Computed values

Within PET-OMat-S (machine-learned potential), LuFeGa5 in P4/mmm, #123 is found to have an average volume per atom of 17.1 A^3/atom.
monoclinic Ba2BiTaO6 (uniaxially strained by -1% along [100]) was studied in PET-MAD-S 1.6 (machine-learned potential), where its average volume per atom equals 15.7 A^3/atom.
In experiments on FeCo (Pm-3m), the volume is 11.66 Å³/atom (diffraction). Within r2SCAN meta-GGA, B2 FeCo in Pm-3m, #221 is found to have an average volume per atom of 11.4 A^3/atom.
PdGe4 in Ccce, #68 was studied in r2SCAN meta-GGA, where its average volume per atom equals 17.8 A^3/atom.